First-principles data

K2Mg(CO3)2 (space group Cm) | PBE0 | calculated band gap 6.79 eV
NiCoO2 (space group R-3m) | DFT (r2SCAN) | density 6.73 g/cm³ | energy above competing phases 63 meV/atom | cohesive energy 4.89 eV/atom
LaFe5As3 (space group P2_1/m) | DFT (r2SCAN) | density 7.37 g/cm³ | cohesive energy 4.34 eV/atom | states at Fermi level 0.398 per eV per atom
MgZnMn3Ti3O12 (space group R3) | DFT (r2SCAN) (remark: the magnetic order is undecided) | largest atomic moment 4.03 μB | magnetisation 0.17 T | lead of parallel spins over the best other order -38.9 meV per magnetic atom
LaSbSe (space group P4/nmm) | HSEsol | density 6.92 g/cm³ | energy above competing phases -112 meV/atom
NbCoBe4 (space group P6/mmm) | DFT (r2SCAN) | magnetic moment 0.07 μB/atom
Rb2KBF6 (space group Fm-3m) | DFT (r2SCAN) | centre of the filled Rb p states -7.39 eV | height of the F p band's lower edge above the Rb p band's upper edge 2.63 eV
CaEu2Te3 (space group P6322) | DFT (r2SCAN) | formation energy -1.89 eV/atom
Cs2KRhF6 (space group Fm-3m) | DFT (r2SCAN) | volume 18.6 Å³/atom
Au2SnBr8 (space group C2/m) | rev-vdW-DF2 | calculated band gap 0.15 eV
Cs2PuCl6 (dicesium plutonium hexachloride) (space group P-3m1) | r2SCAN+rVV10 | largest atomic moment 3.85 μB | magnetisation 0.16 T | lead of parallel spins over the best other order 1 meV per magnetic atom
CrRe2O6 (space group P4_2/mnm) | DFT (r2SCAN) | volume 10.4 Å³/atom
VWRe2B4 (space group Pmm2) | DFT (r2SCAN) | bulk modulus 343 GPa
La5Al8 (space group I-4m2) | DFT (r2SCAN) | formation energy -0.47 eV/atom
MnGeF6 (space group R-3) | DFT (r2SCAN) | largest atomic moment 4.26 μB | magnetisation 0.00 T | lead of parallel spins over the best other order -3 meV per magnetic atom
MgSiAs2 (magnesium silicon arsenide) (space group C222) | QSGW with the vertex | band gap by QSGW with the vertex 1.94 eV | least direct gap by QSGW with the vertex 1.94 eV [experimental value: MgSiAs2 (I-42d): band gap = 1.83 eV]
Fe3O4 (ferrosoferric oxide) (space group Cmcm) | DFT (r2SCAN) | density 5.72 g/cm³ | energy above competing phases 111 meV/atom | cohesive energy 5.15 eV/atom | states at Fermi level 0.24 per eV per atom [experimental value: Fe3O4 (Fd-3m): cohesive energy = 3364 kJ/mol (298.15 K, atomisation enthalpy at 298 K); Fe3O4 (cubic, Fd-3m): density = 5180 kg/m³ (293 K)]
K2CuMnF6 (space group Cmc2_1) | r2SCAN+U | density 3.72 g/cm³
La2SnO2S3 (space group C2/m) | DFT (PBE) | density 4.68 g/cm³ | energy above competing phases 55 meV/atom | cohesive energy 5.45 eV/atom [experimental value: La2SnO2S3 (orthorhombic): density = 5.37 g/cm³ (single crystal, calculated from lattice parameters)]
SrInI3 (space group Cmcm) | hybrid DFT (HSE06) | calculated band gap 3.48 eV
RbLiLu2Te4 (space group R-3m) | hybrid DFT (HSE06) | calculated band gap 1.92 eV
AuBe5-type ZrNi5 | DFT (r2SCAN) | magnetic moment 0.26 μB/atom
CsRbO (space group F-43m), compare: mixture | DFT-LDA | volume in LDA 25.39 Å³ per atom | formation energy in LDA -1.194 eV per atom
Tl2CoF5 (space group P4/mmm) | r2SCAN+U | largest atomic moment 3.11 μB | magnetisation 0.00 T | lead of parallel spins over the best other order -64 meV per magnetic atom
BaZnAsF (space group P4/nmm) | DFT (r2SCAN) | volume 21.4 Å³/atom
RbBrCl2 (space group Cccm) | DFT (r2SCAN) | volume 36.9 Å³/atom
LaCuMgTe3 (space group Cmcm) | r2SCAN+rVV10 | shear modulus 22 GPa | Young's modulus 59 GPa
L21 Mn2TiSi | DFT (PBE) | volume 12.1 Å³/atom
CuCrZrSe4 (space group Imma) | r2SCAN+rVV10 | magnetic moment 0.00 μB/atom
Ba2CrOsO6 (space group P63mc) | PBE+U | formation energy -2.40 eV/atom
K3RhF6 (space group Fm-3m) | DFT (r2SCAN) | calculated gap's slope with the logarithm of the volume -1.79 eV | gap's slope with pressure 41.4 meV per GPa | calculated least direct gap's slope with the logarithm of the volume -1.79 eV
PaIn3 (space group Pm-3m) | DFT (r2SCAN) | largest atomic moment 1.12 μB | magnetisation 0.00 T | size of the spin polarisation at Fermi level 0.0 % | lead of parallel spins over the best other order -31 meV per magnetic atom